{"formula": "CaScCu2Pb2", "sg": "P-3m1", "xc": "HSE06", "elastic stiffness coefficient c33 [GPa]": 65.19, "elastic stiffness coefficient c44 [GPa]": 27.04, "polycrystalline Poisson's ratio ν (Hill average)": 0.254, "isotropic aggregate VP [km/s]": 3.586, "vt (polycrystal) [km/s]": 2.059, "Debye characteristic temperature from elastic data [K]": 241.6}
{"formula": "Sn2SrGe2", "sg": "P-3m1", "xc": "HSE06", "density of states within about 0.2 eV of the Fermi energy [states/eV per atom]": 0.222}
{"formula": "ZnSc2Ta3", "sg": "P4/mmm", "xc": "vdW-DF3-opt2", "density of states within about 0.2 eV of the Fermi energy [states/eV per atom]": 0.989}
{"formula": "GaAl6As7", "sg": "R3m", "xc": "vdW-DF3-opt2", "electron band mass [mₑ]": 0.10}
{"formula": "CrNb5", "sg": "Cmmm", "xc": "PBEsol", "heat of formation [eV per atom]": 0.06}
{"formula": "L12 TiPt3", "sg": "Pm-3m", "case": "at 12 GPa", "lab value": "TiPt3 (Pm-3m) at ambient pressure: volume = 14.80 Å³/atom (diffraction)", "xc": "r2SCAN+rVV10", "average volume per atom [Å³/atom]": 14.4}
{"formula": "MoGeO2", "sg": "R-3m", "case": "-1% uniaxial strain along [11-20]", "xc": "PBEsol", "calculated electronic band gap [eV]": 0.00}
{"formula": "Ni3CoAgNb", "sg": "R3m", "xc": "MACE-MPA-0 (machine-learned potential)", "vt (polycrystal) [km/s]": 3.091, "Debye characteristic temperature from elastic data [K]": 438.7}
{"formula": "Sc3Ag2Zn", "sg": "P4/mmm", "xc": "PBEsol", "average volume per atom [Å³/atom]": 18.9}
{"formula": "SrLiSb", "sg": "P-6m2", "xc": "CAM-B3LYP", "calculated direct gap Eg,dir [eV]": 4.173}
{"formula": "Sc4FeRu3", "sg": "Im-3m", "xc": "HSE06", "magnetization M [Bohr magnetons per atom]": 0.40}
{"formula": "Cu2SbTe", "sg": "Amm2", "xc": "PBEsol", "heat of formation [eV per atom]": 0.04}
{"formula": "CsMg4P3", "sg": "P4/mmm", "case": "on the lattice of CsMg4As3", "xc": "HSE06", "calculated direct gap Eg,dir [eV]": 2.281}
{"formula": "VNbTa", "sg": "Imma", "xc": "r2SCAN", "heat of formation [eV per atom]": 0.02}
{"formula": "PtNi", "sg": "Pm-3m", "case": "with the lattice vectors of NiAl", "lab value": "unstrained Ni0.5Pt0.5 (alloy, Fm-3m): ordered moment = 0.28 μB (for Ni, magnetic diffuse neutron scattering)", "xc": "HISS", "density of states within about 0.2 eV of the Fermi energy [states/eV per atom]": 0.462, "spin polarization near EF [%]": -75.05, "largest local spin magnetic moment μ_spin [Bohr magnetons]": 1.038}
{"formula": "TiRuCN", "sg": "P-3m1", "xc": "r2SCAN", "average volume per atom [Å³/atom]": 10.1}